When InAlO (P3, No. 143) is calculated with r²SCAN, the atomic volume is 15.9 A^3/atom.
When CaAl2O4 (P2_1/m, No. 11) is calculated with r²SCAN, the modulus of elasticity in shear is 101 GPa and the Young's modulus (Y) is 252 GPa.
When Cu3PS4 (I-42m) (no spin) is calculated with r²SCAN+rVV10, the atomic volume is 16.9 A^3/atom. Measurements on Cu3PS4 (Pmn21) find a volume of 17.52 Å³/atom (diffraction).
When LaAlZrO5 (C2/c, No. 15) is calculated with the learned potential PET-MAD, at its own relaxed structure and not DFT's, the volume V after geometry optimisation with a machine-learned force field is 13.45 A^3/atom, the E_f (MLIP energies, MLIP-relaxed geometries) is -3.562 eV atom⁻¹ and the MLIP energy above competing phases (MLIP-relaxed structures) is 112 meV atom⁻¹.
When the (20-21) surface of ReB2-type MnB2 (P63/mmc) is calculated with r²SCAN, the work function φ is 4.40 eV. In experiments on MnB2 (P6/mmm), the work function is 4.14 eV (thermionic constant term, thermionic emission).
When Sc2Mn3Si (C2, No. 5) is calculated with r²SCAN, the magnetization M is 0.00 μ_B/atom.
We ran r²SCAN on Cu4FeS4 (I-42m, No. 121) and found that its modulus of elasticity in shear is 35 GPa and its Young's modulus (Y) is 92 GPa.
We ran r²SCAN on YCoHfN3 (Pmmn, No. 59) and found that its atomic volume is 11.5 A^3/atom.
When NiSc2O4 (R-3m, No. 166) is calculated with r²SCAN+U (remark: the magnetic order is undecided), the maximum magnetic moment on an individual atom is 1.71 μB, the net magnetization is 0.31 T and the energy advantage of parallel spin alignment over the best alternative arrangement is 0.0 meV per magnetic atom.
We ran HSE06 with spin-orbit coupling on K3P (P6_3/mmc, No. 194) and found that its difference between the direct and fundamental band gaps (HSE06+SOC) is 0.07 eV and its decrease in the HSE06 bandgap on including SOC is 0.00 eV.
When ordered Mg0.5Zn2.5Ir (Pmm2, No. 25) is calculated with r²SCAN, the formation enthalpy is -0.16 eV atom⁻¹.
When Ru3S5F2 (P2_1/c, No. 14) is calculated with r²SCAN+rVV10 (remark: the magnetic order is undecided), the magnetization M is 0.10 μ_B/atom.
We ran r²SCAN on SrMn2N2 (I4/mmm, No. 139) and found that its formation enthalpy is -0.64 eV atom⁻¹.
When ZrSi2S6 (P2/m, No. 10) is calculated with r²SCAN+D4, the atomic volume is 26.5 A^3/atom.
We ran HSE on CsBC2O6 (I-42d) and found that its computed direct band gap is 7.26 eV.
When monoclinic BiMnO3 (C2/c, No. 15) (transition: Curie) is calculated with HSE06 fit to orders, the mean-field estimate of the Curie point from Jij fitted to HSE06 spin-configuration energies is 303 K, the Curie-Weiss temperature from HSE06 energy mapping is 276 K, the HSE06 spin-wave bandwidth from exchange constants fitted to magnetic orderings is 91 meV and the spin stiffness D (HSE06, fit to magnetic orderings) is 74 meV Å². When BiMnO3 (monoclinic distorted perovskite) is measured, the Curie-Weiss temperature is 130 K (magnetic susceptibility).